- Ag3PS4 (Pmn21), +4.5% shear strain between [001] and [010]: HSE06 theoretical band gap 2.29 eV; vs lab value: unstrained Ag3PS4 (Pmn21): band gap = 2.43 eV (powder, diffuse reflectance)
- Sc₄CoCu₃ (P4/mmm), ε_biax = -3.6% in the (001) plane, all other strains zero: HSE06 theoretical band gap 0.00 eV
- TaGe₂ (I4/mmm): HSE06 theoretical band gap 0.00 eV; vs lab value: TaGe2 (C40, P6222): band gap = 0 eV (a metal, no gap)
- BaLuO₆I (P312): WC theoretical band gap 1.44 eV
- AgAl₇ (Fm3̄m): HSE06 theoretical band gap 0.00 eV
- In3AlAs4 (P2/m), on the lattice of In3AlSb4: HSE06 theoretical band gap 0.00 eV
- CsLiWO4 (I-4): PBE0 theoretical band gap 7.02 eV
- InGaS₃ (P6₁): M08-SO theoretical band gap 5.20 eV; vs lab value: band gap = 2.73 eV (imaging spectroscopic ellipsometry)
- YGaH₄F₂ (I4/mmm): B3PW91 theoretical band gap 3.67 eV
- Zr₄In₂AlGa (Cmmm), +2% isotropic strain within the (001) plane: r²SCAN+D3(BJ) theoretical band gap 0.00 eV
- MgVN₂ (R3̄m), magnetic ordering: ferromagnetic: v2-sregTM theoretical band gap 0.00 eV
- HfCrRuAl (F4̄3m), uudd state: r²SCAN theoretical band gap 0.35 eV
- CsOsF₆ (R3̄m), +0.5% [11̄00] uniaxial strain: HSE06 theoretical band gap 3.65 eV
- YVIr2Sb2 (Pmn21): r²SCAN0 theoretical band gap 2.03 eV
- TiC (P63/mmc): LDA theoretical band gap 0.00 eV
- TiN₂O₆F₂ (P3̄m1): evGW0@r²SCAN theoretical band gap 3.59 eV